First-principles data

| Compound | Symmetry | Case | Functional | Remark | Result | experimental value |
|---|---|---|---|---|---|---|
| ordered BaTe0.75S0.25 | Pm-3m, #221 | - | r²SCAN+D3(BJ) | - | energy of mixing from BaS and BaTe in the Fm-3m structure 64.23 meV/atom | - |
| ZnO | F-43m | +2.4% biaxial strain in the (001) plane | Tersoff (force field) | - | lowest optical phonon at the zone centre (negative if imaginary) 535.4 cm⁻¹ | - |
| zinc bromide | R-3m, #166 | - | PBE+D3(BJ) | without LO-TO splitting | top optical phonon 194 cm⁻¹ | - |
| LaZn | Pm-3m, #221 | (110) biaxial strain, ε = -1% | revPBE | - | volume 27.1 Å³ per atom | unstrained LaZn (Pm-3m): volume 26.37 Å³/atom (diffraction) |
| delta′-Al3Li | Pm-3m, #221 | - | DFT (r2SCAN) | - | volume 16.0 Å³ per atom | - |
| α-lithium aluminate | R-3m, #166 | (11-20) biaxial strain, ε = +0.8% | DFT (PBE) | doubtful | hole mass (harmonic mean over directions) 1.721 m_e | - |
| rock-salt lithium chloride | Fm-3m, #225 | - | WC | doubtful | hole mass (harmonic mean over directions) 1.114 m_e | - |
| AuInSb | P4/nmm | - | DFT (LDA) | doubtful | density of states within about 0.2 eV of the Fermi level 0.358 states/eV per atom | - |
| C2GePb | P-4m2, #115 | - | DFT (PBEsol) | without LO-TO splitting | top optical phonon 632 cm⁻¹ | - |
| CMoN2Ti2 | P3m1, #156 | - | PET-OMat-S (machine-learned potential) | without LO-TO splitting | top optical phonon 644 cm⁻¹ | - |
| zinc-blende CdSe | F-43m | +0.8% biaxial strain in the (001) plane | MACE-MPA-0 (machine-learned potential) | - | volume 30.4 Å³ per atom | unstrained CdSe (P63mc): volume 28.05 Å³/atom (diffraction) |
| ordered In0.5Ga0.5N | P-4m2, #115 | - | DFT (PBEsol) | - | bulk modulus 159 GPa | - |
| AuCu3-type In3Y | - | (001) biaxial strain, ε = -1.5% | DFT (r2SCAN) | - | volume 24.1 Å³ per atom | unstrained In3Y (Pm-3m): volume 24.33 Å³/atom (diffraction) |
| TaW7 | Pm-3, #200 | - | PET-OMAD-S (machine-learned potential) | - | lowest optical phonon at the zone centre (negative if imaginary) 106.2 cm⁻¹ | - |
| CNV2 | P-6m2, #187 | - | optB88-vdW | without LO-TO splitting | top optical phonon 684 cm⁻¹ | - |
| Zr3TiN4 | Cmmm | - | DFT (PBEsol) | - | calculated band gap 0.00 eV | - |
| diamond (carbon) | - | +0.8% axial strain in the [001] direction | DFT (PBE) | - | lowest optical phonon at the zone centre (negative if imaginary) 1289 cm⁻¹ | - |
| BInN2 | P-4m2, #115 | (001) biaxial strain, ε = -0.5% | DFT (PBE) | - | energy relative to the unstrained cell 0.546 meV/atom; mean in-plane stress, positive in tension -1.725 GPa | - |
| wurtzite indium nitride | - | -0.5% axial strain in the [0001] direction | DFT (PBEsol) | - | bulk modulus 136 GPa | unstrained InN (wurtzite, P63mc): bulk modulus 144 GPa (X-ray diffraction) |
| ordered Zn0.75Cd0.25Te | P-43m, #215 | - | PET-OMAD-S (machine-learned potential) | - | shear modulus (Hill average) 21.72 GPa; Young's modulus (Hill average) 56.52 GPa; highest zone-centre vibration of the computed cell 179.5 cm⁻¹; energy of mixing from CdTe and ZnTe in the F-43m structure 9.249 meV/atom; Poisson's ratio (Hill average) 0.301; longitudinal speed of sound in a polycrystal 3.640 km/s | - |
| Ba | Fm-3m | - | DFT (r2SCAN) | - | lattice constant a 6.434 Å; density 3.425 g/cm³; mean distance to the nearest neighbour 4.549 Å; mean distance from Ba to its 12 nearest neighbours 4.549 Å | Ba (Im-3m): density 3.65 g/cm³ (293 K) |
| rock-salt zirconium nitride | - | (001) biaxial strain, ε = -2% | DFT (r2SCAN) | - | resistivity at 300 K 13.0 μΩ cm | unstrained ZrN (cubic (A1), Fm-3m): resistivity 13.6 μΩ cm |
| Al2NiRu | Fm-3m, #225 | - | DFT (r2SCAN) | - | density of states within about 0.4 eV of the Fermi level 0.344 states/eV per atom | - |
| thallium bismuth sulfide | R-3m, #166 | - | PET-MAD-S 1.6 (machine-learned potential) | - | volume 27.4 Å³ per atom | volume 26.59 Å³/atom (295 K, diffraction) |
| rock-salt scandium phosphide | - | - | DFT (PBEsol) | - | density of states within about 0.2 eV of the Fermi level 0.132 states/eV per atom; Drude plasma energy (mean over directions) 3.270 eV; resistivity times mean free path, ρλ (mean over directions) 34.65 10⁻¹⁶ Ω m² | - |
| Mo2N3Ta | P-62m, #189 | - | MACE-MPA-0 (machine-learned potential) | without LO-TO splitting | top optical phonon 586 cm⁻¹ | - |
| CN2Nb2Zr | I4/mmm, #139 | - | DFT (LDA) | - | density of states within about 0.2 eV of the Fermi level 0.390 states/eV per atom | - |
| Pd | Fm-3m | +1.5% biaxial strain in the (001) plane | PET-OMat-S (machine-learned potential) | - | volume 15.4 Å³ per atom | unstrained Pd (Fm-3m): volume 14.71 Å³/atom (diffraction) |
| octalithium stannate | R-3, #148 | - | GLLB-SC | - | calculated smallest direct gap 7.170 eV | - |
| AlIn2N3 | I-4m2, #119 | - | PET-OMAD-S (machine-learned potential) | - | mean lattice thermal conductivity at 300 K 69.73 W/(m K); lattice thermal conductivity across the c axis at 300 K 80.24 W/(m K); mean lattice thermal conductivity at 300 K with a single isotope of each element 70.27 W/(m K) | - |
| rock-salt calcium oxide | - | under uniaxial strain of +1.6% in the [111] direction, other dimensions fixed | PBE0@PBE | - | calculated band gap 6.35 eV | unstrained CaO (rocksalt, Fm-3m): band gap 6.9 eV |
| Al2C2Ca | P-3m1, #164 | - | SevenNet-l3i5 (machine-learned potential) | - | lowest optical phonon at the zone centre (negative if imaginary) 196.8 cm⁻¹ | - |